We ran LDA on a 2D sheet of ordered W0.5Mo0.5Te2 (ε_biax = -1.6% in plane) and found that its lowest zone-center optical phonon frequency (negative if imaginary) is 78.16 cm⁻¹. When hexagonal Cu3O2Se in P-6m2, #187 is calculated with SevenNet-l3i5 (machine-learned potential), the mean atomic volume is 13.8 Å3/atom. When a 2D sheet of GeBiSbTe4 (ε_biax = +1% in plane) is calculated with revPBE (remark: doubtful), the ionization potential (IP) is 5.23 eV. When orthorhombic erbium cobalt silicide (ErCoSi3) in Cmmm, #65 is calculated with PBE, the mean atomic volume is 16.1 Å3/atom. In the lab, HfN (Fm-3m) shows a volume of 11.53 Å³/atom (diffraction). When rock-salt hafnium mononitride is calculated with r2SCAN, the mean atomic volume is 11.6 Å3/atom. We ran HSE03 on trigonal yttrium oxyselenide in P-3m1, #164 and found that its theoretical band-gap energy is 2.97 eV. When rhombohedral Sb3AsSe3 in R3m, #160 (under uniaxial strain of -2.4% in the [1-100] direction) is calculated with LDA, the theoretical band-gap energy is 0.62 eV. When cubic OsPb intermetallic in P213, #198 is calculated with PBE, the E_f is 1.21 eV/atom. As measured, LaB6 (Pm-3m) has a volume of 10.26 Å³/atom (diffraction). We ran LDA on cubic lanthanum hexaboride in Pm-3m, #221 and found that its mean atomic volume is 9.9 Å3/atom. When tetragonal copper zinc oxide (CuZn2O3) in I-4m2, #119 is calculated with PBE, the net spin moment is 0.00 μB/atom. We ran PBEsol on rhombohedral lithium bismuth sulfide (Li3BiS3) in R3c, #161 (at the lattice parameters of Li3BiSe3) and found that its theoretical band-gap energy is 2.42 eV. We ran SevenNet-l3i5 (machine-learned potential) on tetragonal indium(II) telluride in I4/mcm, #140 (under biaxial strain of +2% in the (001) plane) and found that its lowest zone-center optical phonon frequency (negative if imaginary) is -26.13 cm⁻¹. We ran vdW-DF-cx on trigonal ordered MoS1.5Se0.5 in P3m1, #156 (under uniaxial strain of -2% in the [0001] direction) and found that its average electron effective mass is 0.59 m₀. When rhombohedral TaSiC2 in R3m, #160 is calculated with MACE-MPA-0 (machine-learned potential), the E_f is 0.05 eV/atom. When tetragonal ordered Hf0.5Zr0.5N in P4/mmm, #123 (under biaxial strain of -3% in the (001) plane) is calculated with PET-MAD-S 1.6 (machine-learned potential), the mean atomic volume is 11.3 Å3/atom. We ran PBE+D3(BJ) on trigonal W3VS7Se in P3m1, #156 (under biaxial strain of -1.2% in the (0001) plane) and found that its mean atomic volume is 17.1 Å3/atom. We ran PET-OMat-S (machine-learned potential) on trigonal ordered Hg0.5Zn0.5Se in P3m1, #156 and found that its stiffness matrix element C44 is 17.24 GPa, its ν_H is 0.325, its isotropic aggregate V_P is 3.337 km s⁻¹, its transverse wave speed c_T in a polycrystalline solid is 1.698 km s⁻¹ and its θ_D from elastic constants is 188.6 K. When trigonal CdZnSSe in P3m1, #156 (at 2 GPa) is calculated with Stillinger-Weber (force field), the mean atomic volume is 22.9 Å3/atom. We ran revTPSS on hexagonal Ca4As2Se in P-6m2, #187 and found that its theoretical band-gap energy is 0.19 eV. Experimentally, Li2S (Fm-3m) has a volume of 15.62 Å³/atom (diffraction). We ran MACE-MPA-0 (machine-learned potential) on cubic lithium sulphide in Pn-3m, #224 and found that its mean atomic volume is 24.4 Å3/atom. In the lab, SnO2 (P42/mnm) shows a volume of 11.92 Å³/atom (diffraction). When tetragonal stannic oxide in P42/nmc, #137 is calculated with r2SCAN, the mean atomic volume is 11.4 Å3/atom. We ran PBE on monoclinic Pb4MgS4Se in Cm, #8 and found that its theoretical band-gap energy is 0.78 eV. When monoclinic ordered WS0.75Se1.25 in Cm, #8 (Cm-ordered, unlike-pair fraction 55%) is calculated with r²SCAN+D3(BJ), the energy relative to the Cm ordering with 50% unlike pairs is -0.537 meV/atom. When R8 elemental silicon in R-3, #148 (under biaxial strain of +2% in the (0001) plane) is calculated with PBEsol, the strain-induced change in total energy is 8.867 meV/atom and the average in-plane stress (tensile positive) is 3.787 GPa.